Compound, Space group, Case, Functional, Calculated direct band gap [eV], measured
lithium indium diselenide (LiInSe₂), Pna2₁, -, PBE0@PBE, 3.132, "band gap = 2.83 eV (300 K, UV-vis-NIR transmission)"
wurtzite cadmium selenide(11-20), -, 4.3 Å thick, GGA-PBEsol, 2.159, "bulk CdSe (hexagonal, P63mc): band gap = 1.7 eV"
Mg1 Se2 Zn1(11-20), P3m1, 4.1 Å thick, HSE, 3.908, -
Ga1 In1 O3, R-3, -, GGA-PBE, 2.032, "Ga1 In1 O3 (β-Ga2O3 type, C2/m): band gap = 3.3 eV (approximate)"
gallium arsenide (GaAs), -, "(110) face, 4.1 Å thick", PBE0@PBE, 3.099, "bulk GaAs (sphalerite, F-43m): band gap = 1.43 eV (at Γ)"
HfO2, P42/nmc, -, HSE, 6.396, HfO2 (phase not stated): smallest direct gap = 5.9 eV
zinc-blende boron antimonide, -, -, GGA-PBEsol, 2.648, -
boron nitride (BN), Fmm2, -, HSE, 5.936, "BN (hexagonal layered, P63/mmc): smallest direct gap = 6.36 eV (film, 300 K, photocurrent excitation spectroscopy)"